First-principles data

ZrMoN (P4/nmm) | r2SCAN-L | formation energy per atom -1.2 eV atom⁻¹
Y4Al3GaO12 (P-1) | OFR2 | calculated Eg^dir 5.693 eV
Nb4NiRu (P2/m) | SG4 | volume 16 A^3/atom
NaAgCdGeSe4 (I-4), +1% uniaxial strain along [100], other dimensions held | HSE | calculated bandgap energy 1.8 eV
MgCd2Zn5Te8 (P3m1) | r²SCAN | volume 31 A^3/atom
CsNaOsO4 (I-4) | r²SCAN | calculated Eg^dir 1.512 eV
2H-WSe2 | DFT-LDA | volume 19 A^3/atom [experimental value: volume = 20.26 Å³/atom (diffraction)]
K2CaZrS4 (P2/m) | HSE | formation energy per atom -1.8 eV atom⁻¹